DFT (LDA) gives AuGaTe2 (P3m1) (+2% biaxial strain in the (0001) plane) a mean density of states in a window of roughly ±0.2 eV centred on E_F of 0.337 states/eV per atom, a strain energy per atom of 6.722 meV per atom and a mean in-plane stress σ_∥ (positive = tensile) of 1.912 GPa.

PET-OMat-S (machine-learned potential) gives Cu2NiCo2 (P3m1) (+0.75% [0001] uniaxial strain) a mean atomic volume of 11.2 Å^3/atom.

PET-OMAD-S (machine-learned potential) predicts that cubic spinel germanium(IV) nitride has a K_0 of 219 GPa. Measurements on it find a bulk modulus of 254 GPa (room-temperature compression curve).

PET-OMat-S+D3(BJ) (machine-learned potential) predicts that CSi5N8 (I-4) has a lowest zone-center optical phonon frequency (negative if imaginary) of 285.9 cm⁻¹.

WC predicts that Pd2AgCu (Fm-3m) (remark: doubtful) has a mean density of states in a window of roughly ±0.2 eV centred on E_F of 0.538 states/eV per atom.

HSE06@PBE predicts that Cs2Te3 (Cmc21) has a calculated lowest direct bandgap of 1.159 eV.

DFT-PBEsol gives Ni2Pt2SiGe3 (Pm) (biaxial ε_∥ = +3%, (001) plane) a calculated energy band gap of 0.00 eV.

DFT-PBE gives AlYScN3 (I4mm) a mean atomic volume of 12.0 Å^3/atom.